DFT results

MACE-MPA-0 (machine-learned potential) predicts that monoclinic BiSbO4 (space group Cm, No. 8) has a bulk modulus of 91 GPa.

PBEsol gives monoclinic Sc4GeO8 (space group C2/m, No. 12) a static permittivity of 15.6.

r²SCAN gives trigonal Ta2NbSiC4 (space group P3m1, No. 156) (remark: without LO-TO splitting) a top optical phonon of 728 cm⁻¹.

PBEsol gives LaAuSe2 (space group C2/m) a lowest optical phonon at the zone centre (negative if imaginary) of 28.09 cm⁻¹.

HSE06 gives trigonal TlAl3P4 (space group P3m1, No. 156) a calculated band gap of 1.56 eV.

r²SCAN predicts that rhombohedral ordered In0.4Sc0.2Al0.4N (space group R3m, No. 160) has a density of 4.999 g/cm³, a mean distance to the nearest neighbour of 1.979 Å, a lattice constant a of 3.336 Å, a lattice constant c of 41.22 Å and a mean distance from the Sc site to its 4 nearest neighbours of 2.075 Å.

PBEsol gives orthorhombic CrP4 (space group Immm, No. 71) a calculated band gap of 0.00 eV.

r²SCAN gives monoclinic In4SnO8 (space group C2/m, No. 12) (-2.4% uniaxial strain parallel to [001]) a static permittivity of 10.2.

RPA@r²SCAN predicts that half-Heusler TaIrGe has an energy of formation of -0.63 eV per atom.

LDA gives orthorhombic ordered Cd0.5Hg0.5S0.5Te0.5 (space group Pmm2, No. 25) an energy of formation of -0.35 eV per atom.

r²SCAN+rVV10 gives monoclinic ordered CoPSe0.5S0.5 (space group P21, No. 4) (remark: doubtful) a hole mass (harmonic mean over directions) of 0.449 m_e.

r²SCAN gives cubic Sc3FeO (space group Pm-3m, No. 221) a volume of 16.5 Å³ per atom.

PBEsol gives MgBeGe2As4 (space group I-4) (remark: doubtful) a static permittivity of 15.3.

HSE06 gives tetragonal BaPb3O4 (space group I4mm, No. 107) (+1.5% uniaxial strain parallel to [100]) a calculated smallest direct gap of 3.052 eV.

PBEsol+SOC gives AcGaF6 (space group R-3m) (at 16 GPa) a calculated band gap of 6.78 eV.

PBEsol gives tetragonal ordered Zn2AsI0.5Br0.5 (space group I-4, No. 82) (biaxially strained by -1.6% in the (100) plane) a calculated band gap of 1.15 eV.

r²SCAN+rVV10 gives Cu3Au-type MnPt3 a volume of 14.8 Å³ per atom. In the lab, it shows a volume of 14.83 Å³/atom (diffraction).

PBEsol predicts that orthorhombic Rb2MgI3Cl (space group Immm, No. 71) has a calculated smallest direct gap of 3.273 eV.

PET-OMat-S (machine-learned potential) gives rhombohedral BeZn4S3Te2 (space group R3m, No. 160) a volume of 22.6 Å³ per atom.

PBEsol predicts that tetragonal ordered Ti0.5Zr0.5VSi (space group I4mm, No. 107) has a density of states within about 0.2 eV of the Fermi level of 0.572 states/eV per atom, a shear modulus (Hill average) of 63.15 GPa, a Young's modulus (Hill average) of 168.1 GPa, an elastic constant C11 of 200.4 GPa, an elastic constant C12 of 184.5 GPa and an elastic constant C13 of 96.67 GPa.

r²SCAN gives orthorhombic ordered BaZn2AlSi0.5Ge0.5 (space group Amm2, No. 38) a calculated band gap of 0.00 eV.

PBEsol gives tetragonal Co2TiAl (space group P4/mmm, No. 123) a volume of 12.0 Å³ per atom.

r²SCAN predicts that tetragonal Ti3Mn2Fe (space group P4/mmm, No. 123) (biaxially strained by -3% in the (001) plane) (remark: doubtful) has a lowest optical phonon at the zone centre (negative if imaginary) of 79.01 cm⁻¹.

r²SCAN predicts that cubic RbTaF3 (space group Pm-3m, No. 221) (biaxially strained by -2.25% in the (001) plane) has a density of 6.850 g/cm³, a mean distance to the nearest neighbour of 2.301 Å, a shortest distance from F to its first shell of neighbours of 2.106 Å, a longest distance from F to its first shell of neighbours of 2.210 Å and a strain normal to the (001) plane of 2.574 %.